DFT results

Mg4ZnCd2O7 (Cm) by DFT (PBE) → E<sub>form</sub> -1.9 eV per atom
altaite (PbTe), (001) surface plane, 19.3 Å film by DFT-LDA → ionization potential (IP) 4.9 eV [experiment: PbTe (Fm-3m): ionisation energy = 5 eV (photoemission threshold)]
orthorhombic InAs (Imm2, orthorhombic), under +2.25% of biaxial strain in the (110) plane by DFT (PBE) → unit-cell parameter a 4.319 Å, lattice parameter b 4.463 Å, c-axis length 6.312 Å
monoclinic Na<sub>3</sub>LiC<sub>2</sub>O<sub>6</sub> (Cm, monoclinic) by DFT (PBE) → m<sub>e</sub>* 0.66 mₑ
monoclinic SnPtS<sub>2</sub>Se<sub>2</sub> (P2/m, monoclinic) by DFT-LDA (remark: doubtful: it includes the strain energy of another functional's geometry) → E<sub>form</sub> -0.5 eV per atom
trigonal Na<sub>3</sub>Ta<sub>2</sub>NbO<sub>9</sub> (P-3m1, trigonal) by TPSS (remark: doubtful: it includes the strain energy of another functional's geometry) → E<sub>form</sub> -2.6 eV per atom
monoclinic Cs<sub>3</sub>TlPb<sub>4</sub>Br<sub>12</sub> (Pm, monoclinic) by PET-OMAD-S (machine-learned potential) → B<sub>0</sub> 15 GPa
monoclinic WMo<sub>3</sub>S<sub>4</sub>Te<sub>4</sub> (Pm, monoclinic) by rev-vdW-DF2 → unit-cell parameter a 5.762 Å, lattice parameter b 3.346 Å, c-axis length 13.57 Å
monoclinic NiCu (100) surface (C2/m, monoclinic), 13.6 Å film by DFT (PBEsol) → total magnetic moment per atom 0.2 μB per atom
scheelite-type PbWO<sub>4</sub> by DFT (PBEsol) → E<sub>form</sub> -1.9 eV per atom [experiment: formation enthalpy = -1121 kJ/mol, or -1.937 eV/atom (298 K, Kubaschewski's thermochemical tables)]
monoclinic ordered W<sub>0.25</sub>Mo<sub>0.75</sub>O<sub>3</sub> (Cm, monoclinic) by HSE06@PBE → calculated band-gap energy 3.1 eV
orthorhombic FeS (Pnma, orthorhombic) by WC → E<sub>form</sub> -0.5 eV per atom [experiment: FeS (phase not stated): formation enthalpy = -96.2 kJ/mol, or -0.499 eV/atom (298 K)]
rhombohedral SnGeSeTe (11-20) surface (R3m, rhombohedral), 8.4 Å film by HSE06@PBE → calculated smallest valence-to-conduction band gap at the same k-point 1.088 eV
In3AsSb2 (P3m1), (11-20) surface, 4.5 Å film by revPBE (remark: doubtful: it includes the strain energy of another functional's geometry) → γ<sub>surf</sub> 0.2 J/m^2
tetragonal AlFeCoNi (I4/mmm, tetragonal) by revPBE (remark: doubtful: it includes the strain energy of another functional's geometry) → E<sub>form</sub> -0.3 eV per atom
TiMoS3Se (P3m1), neutral S-on-Mo antisite, 24-atom cell by r2SCAN+D3(BJ) (remark: doubtful) → average DOS within approximately ±0.4 eV of the Fermi level 0.439 states/eV per atom